cubic FeCo₂Ga intermetallic [Fm3̄m, No. 225], +1.6% biaxial strain in the (001) plane, other dimensions held by DFT-r2SCAN → net magnetic moment μ 1.31 μB per atom; vs observed: unstrained FeCo2Ga (Fm-3m): saturation moment per atom = 1.292 μB
tetragonal barium lanthanum chromium oxide (Ba₂LaCr₃O₈) [P4/mmm, No. 123] by DFT-r2SCAN → net magnetic moment μ 0.00 μB per atom
monoclinic TaMnAu₆ intermetallic [C2/m, No. 12] by HSEsol → net magnetic moment μ 0.59 μB per atom
beta-cobalt metal by PBEsol+SOC → net magnetic moment μ 1.62 μB per atom; vs observed: saturation moment per atom = 1.745 μB (cubic, 0 K, absolute saturation)
monoclinic Rb₂PuO₂Cl₄ [C2/m, No. 12], +2.4% biaxial strain in the (001) plane by r2SCANh → net magnetic moment μ 0.22 μB per atom
L21 GdAg₂In, +2.25% shear strain between [110] and [001] by DFT-PBEsol → net magnetic moment μ 1.78 μB per atom
Fe2Mo [P63/mmc] by DFT-PBEsol (remark: doubtful) → net magnetic moment μ 0.41 μB per atom
tetragonal ZrPt₅Co₂ intermetallic [I4/mmm, No. 139], spins alternating (100) planes by DFT-PBEsol → net magnetic moment μ 0.00 μB per atom
tetragonal FeNi₉Cu₂ intermetallic [P4/mmm, No. 123], -1.2% uniaxial strain along [001] by DFT-r2SCAN → net magnetic moment μ 0.72 μB per atom
trigonal vanadium selenide (V₂Se₃) [P3̄1c, No. 163], on the lattice of Cr2Se3 by vdW-DF → net magnetic moment μ 0.80 μB per atom
orthorhombic FeCo₄Ga₃ intermetallic [Pmmm, No. 47] by DFT-r2SCAN (remark: doubtful) → net magnetic moment μ 0.72 μB per atom
triclinic Fe₄Co₆NiPd₅ intermetallic [P1̄, No. 2] by DFT-r2SCAN → net magnetic moment μ 1.58 μB per atom